DFT results

- delta-NTa: PBEsol+SOC density of states at the Fermi level 0.404 states/eV per atom, mean Fermi velocity 9.411 10⁵ m/s
- monoclinic AlCo [P2/m, #10]: PBEsol magnetic moment 0.17 μB per atom
- tetragonal HfO$_{4}$Ti [I$\bar{4}$m2, #119], +1% uniaxial strain along [001]: r2SCAN calculated smallest direct gap 2.977 eV
- rhombohedral PbSn [R$\bar{3}$m, #166], started as R3m: PBEsol energy relative to the P4/mmm structure -6.81 meV/atom
- orthorhombic AgCoPtRu [Pmmm, #47], at 4.5 GPa: LDA (VWN) density of states within about 0.2 eV of the Fermi level 1.626 states/eV per atom, mean Fermi velocity 2.563 10⁵ m/s, spin polarisation near the Fermi level -17.60 %, largest spin moment on one atom 1.403 μB
- monoclinic ClNaO$_{3}$ [P2$_{1}$/m, #11]: SevenNet-l3i5 (machine-learned potential) (remark: doubtful: it relaxed to a cell whose proportions differ from the given one's by over 8%; without LO-TO splitting) highest zone-center phonon 975 cm⁻¹; vs expt.: ClNaO3 (P213): highest zone-centre phonon 984 cm⁻¹ (Raman)
- rhombohedral PbSeTeZn [R3m, #160]: PBE volume 30.4 Å³ per atom
- WMo3Ag2Pt2 [Pmm2]: PBEsol density of states within about 0.2 eV of the Fermi level 0.555 states/eV per atom